{"formula": "TaAu₂", "sg": "I4/mmm", "case": "(110)-oriented surface", "xc": "r²SCAN", "work function Φ [eV]": 4.87}
{"formula": "ZrMnAl", "sg": "Cmcm", "case": "(110)-oriented surface", "xc": "r²SCAN", "work function Φ [eV]": 3.78}
{"formula": "InN", "sg": "P6₃mc", "case": "(101̄0)-oriented surface", "xc": "r2SCAN+rVV10", "work function Φ [eV]": 4.45}
{"formula": "KSc₂AsS₂", "sg": "P6₃/mmc", "case": "(0001)-oriented surface", "xc": "r2SCAN+rVV10", "work function Φ [eV]": 1.58}
{"formula": "Sc₃ZnC", "sg": "Pm3̄m", "case": "(310)-oriented surface", "xc": "r²SCAN", "work function Φ [eV]": 3.18}
{"formula": "face-centered cubic Tm", "case": "(311)-oriented surface", "xc": "r²SCAN", "work function Φ [eV]": 3.06, "experimental value": "Tm (P63/mmc): work function = 3.1 eV (polycrystal, experimental value quoted from Rare Earth Metals and Alloys)"}
{"formula": "AsTe", "sg": "Fm-3m", "case": "(311) surface", "xc": "r2SCAN+rVV10", "work function Φ [eV]": 4.42}
{"formula": "TbIr₃B₂", "sg": "P6/mmm", "case": "(101̄1)-oriented surface", "xc": "r²SCAN", "work function Φ [eV]": 4.19}